Formula  Symmetry  Case  Functional  Result  measured
ZnSrO2  R-3m  +1% biaxial strain in the (10-10) plane  HSE06 hybrid DFT  unit-cell parameter a 3.809 Å; cell parameter along the c axis 18.20 Å; calculated density 3.992 g/cc; mean nearest-neighbour distance 1.955 Å; minimum first-shell coordination distance d_min of O 1.759 Å; maximum first-shell O–neighbour separation r_max 1.759 Å  -
Ta2Si  I4/mcm  -  r2SCAN meta-GGA  unit-cell parameter a 6.172 Å; cell parameter along the c axis 5.044 Å; calculated density 13.48 g/cc; mean nearest-neighbour distance 2.595 Å; minimum first-shell coordination distance d_min of Ta 2.631 Å; maximum first-shell Ta–neighbour separation r_max 3.265 Å  a = 6.157, c = 5.039 Å (Al2Cu type, tetragonal), density = 13.54 g/cm³ (tetragonal, X-ray density)
PtSbSe  P213  -  DFT (PBEsol)  unit-cell parameter a 6.331 Å; calculated density 10.36 g/cc; mean nearest-neighbour distance 2.624 Å; minimum Pt–neighbor distance d_min 2.614 Å  a = 6.33 Å
Rh5Nb  Cmmm  -1.6% biaxial strain in the (010) plane  r2SCAN meta-GGA  unit-cell parameter a 3.792 Å; unit-cell edge length b 11.69 Å; cell parameter along the c axis 3.804 Å; calculated density 11.96 g/cc; mean nearest-neighbour distance 2.684 Å; minimum first-shell coordination distance d_min of Nb 2.685 Å  -
Pt2Ta3ZrGe4  Cm  -0.5% uniaxial strain along [001]  r2SCAN meta-GGA  unit-cell parameter a 10.56 Å; unit-cell edge length b 3.714 Å; cell parameter along the c axis 9.681 Å; calculated density 12.98 g/cc; mean nearest-neighbour distance 2.550 Å; minimum first-shell coordination distance d_min of Ge 2.394 Å  -
MoTaSnS6  P3m1  at 1.5 GPa  r²SCAN+rVV10  unit-cell parameter a 3.420 Å; cell parameter along the c axis 17.23 Å; calculated density 5.593 g/cc; mean nearest-neighbour distance 2.476 Å; minimum first-shell coordination distance d_min of S 2.445 Å; maximum first-shell S–neighbour separation r_max 2.508 Å  -
SnMn8  I4/mmm  +2% uniaxial strain along [001]  r2SCAN meta-GGA  unit-cell parameter a 7.563 Å; cell parameter along the c axis 3.656 Å; calculated density 8.865 g/cc; mean nearest-neighbour distance 2.313 Å; minimum first-shell coordination distance d_min of Mn 2.261 Å; maximum first-shell Mn–neighbour separation r_max 2.816 Å  -
RuTa3  P4/mmm  -  r2SCAN meta-GGA  unit-cell parameter a 3.204 Å; cell parameter along the c axis 6.569 Å; calculated density 15.86 g/cc; mean nearest-neighbour distance 2.784 Å; minimum first-shell coordination distance d_min of Ta 2.770 Å; maximum first-shell Ta–neighbour separation r_max 3.383 Å  -
AsOFCl2  P2_1/c  at 1 GPa  r²SCAN+D3(BJ)  unit-cell parameter a 9.229 Å; unit-cell edge length b 5.565 Å; cell parameter along the c axis 9.046 Å; calculated density 2.905 g/cc; mean nearest-neighbour distance 1.828 Å; minimum first-shell coordination distance d_min of O 1.619 Å  -
Al2Au2Mg2Sr  R-3m  -  r2SCAN meta-GGA  unit-cell parameter a 4.455 Å; cell parameter along the c axis 27.45 Å; calculated density 6.168 g/cc; mean nearest-neighbour distance 2.791 Å  -
B19 PtMo  -  -0.5% uniaxial strain along [100]  r2SCAN meta-GGA  unit-cell parameter a 4.453 Å; unit-cell edge length b 2.731 Å; cell parameter along the c axis 4.962 Å; calculated density 16.02 g/cc; mean nearest-neighbour distance 2.731 Å; minimum first-shell coordination distance d_min of Pt 2.731 Å  PtMo (Pmma): a = 4.475, b = 2.729, c = 4.914 Å (on the paper's own axes); unstrained PtMo (phase not stated): density = 15.7 g/cm³ (approximate)
Al6In2Sb5As3  P3m1  -0.5% biaxial strain in the (0001) plane  r2SCAN meta-GGA  unit-cell parameter a 4.275 Å; cell parameter along the c axis 28.42 Å; calculated density 4.522 g/cc; mean nearest-neighbour distance 2.591 Å; minimum first-shell coordination distance d_min of As 2.460 Å; maximum first-shell As–neighbour separation r_max 2.660 Å  -
Hg7S2Te5  R3m  -  r2SCAN meta-GGA  unit-cell parameter a 4.528 Å; cell parameter along the c axis 77.58 Å; calculated density 7.616 g/cc; mean nearest-neighbour distance 2.727 Å; minimum first-shell coordination distance d_min of S 2.560 Å; maximum first-shell S–neighbour separation r_max 2.701 Å  -
Ni3B2  Immm  -  r2SCAN meta-GGA  unit-cell parameter a 3.052 Å; unit-cell edge length b 4.407 Å; cell parameter along the c axis 6.249 Å; calculated density 7.812 g/cc; mean nearest-neighbour distance 1.968 Å; minimum first-shell coordination distance d_min of Ni 2.018 Å  Ni3B2 (phase not stated): density = 7.5 g/cm³ (pycnometric)
Pd9La2Sr  R-3m  at 8 GPa  r2SCAN meta-GGA  unit-cell parameter a 5.344 Å; cell parameter along the c axis 26.53 Å; calculated density 10.05 g/cc; mean nearest-neighbour distance 2.761 Å; minimum first-shell coordination distance d_min of Sr 3.086 Å; maximum first-shell Sr–neighbour separation r_max 3.657 Å  -
IrTiSi  P-62m  -  r2SCAN meta-GGA  unit-cell parameter a 6.282 Å; cell parameter along the c axis 3.812 Å; calculated density 10.26 g/cc; mean nearest-neighbour distance 2.492 Å  -
GeSnTe2  P4/mmm  -  r2SCAN meta-GGA  unit-cell parameter a 4.371 Å; cell parameter along the c axis 6.180 Å; calculated density 6.279 g/cc; mean nearest-neighbour distance 3.090 Å; minimum first-shell coordination distance d_min of Te 3.090 Å; maximum first-shell Te–neighbour separation r_max 3.091 Å  -
Mo2VS4  C2/m  -  DFT (PBEsol)  unit-cell parameter a 12.55 Å; unit-cell edge length b 3.149 Å; cell parameter along the c axis 5.959 Å; calculated density 5.743 g/cc; mean nearest-neighbour distance 2.372 Å; angle β between the conventional lattice vectors a and c 114.3 °  -
Sn4Ge3Si3  Imm2  -1.5% biaxial strain in the (001) plane  r2SCAN meta-GGA  unit-cell parameter a 4.134 Å; unit-cell edge length b 4.155 Å; cell parameter along the c axis 30.27 Å; calculated density 4.963 g/cc; mean nearest-neighbour distance 2.531 Å; minimum first-shell coordination distance d_min of Si 2.423 Å  -
Zn2Pt3Mg3  Immm  -  r2SCAN meta-GGA  unit-cell parameter a 3.633 Å; unit-cell edge length b 4.059 Å; cell parameter along the c axis 16.46 Å; calculated density 10.79 g/cc; mean nearest-neighbour distance 2.686 Å; minimum first-shell coordination distance d_min of Mg 2.724 Å  -
Hf2TiWAlN5  Imm2  +1% uniaxial strain along [010]  r2SCAN meta-GGA  unit-cell parameter a 3.027 Å; unit-cell edge length b 4.405 Å; cell parameter along the c axis 15.48 Å; calculated density 11.03 g/cc; mean nearest-neighbour distance 2.116 Å; minimum first-shell coordination distance d_min of Hf 2.144 Å  -
Mo2ReS4Se2  Cm  +0.75% biaxial strain in the (001) plane  r²SCAN+D3(BJ)  unit-cell parameter a 12.68 Å; unit-cell edge length b 3.263 Å; cell parameter along the c axis 9.673 Å; calculated density 6.448 g/cc; mean nearest-neighbour distance 2.413 Å; minimum first-shell coordination distance d_min of Se 2.524 Å  -
MnAgTe2  Cm  -  r2SCAN meta-GGA  unit-cell parameter a 7.118 Å; unit-cell edge length b 4.231 Å; cell parameter along the c axis 7.482 Å; calculated density 6.405 g/cc; mean nearest-neighbour distance 2.738 Å; angle β between the conventional lattice vectors a and c 105.9 °  -
Al3In2P5  R3m  -2% biaxial strain in the (0001) plane  DFT (PBEsol)  unit-cell parameter a 3.902 Å; cell parameter along the c axis 49.44 Å; calculated density 3.558 g/cc; mean nearest-neighbour distance 2.396 Å; minimum first-shell coordination distance d_min of P 2.349 Å; maximum first-shell P–neighbour separation r_max 2.537 Å  -